DFT results

ZnHfF6 (space group P-31c) was studied in LDA, where its volume equals 12 Å³/atom.
Within PBEsol, CoFeNi10Pd4 (space group #12) (-1% [010] uniaxial strain) is found to have a volume of 12 Å³/atom.
Within HSE06+D3, C14H8N2Se3 (space group #29) is found to have a volume of 13 Å³/atom. In the lab, it shows a volume of 12.67 Å³/atom (296 K, diffraction).
NiZn7 (space group #225) (-1.2% equibiaxial strain in (111)) was studied in r²SCAN, where its volume equals 13 Å³/atom.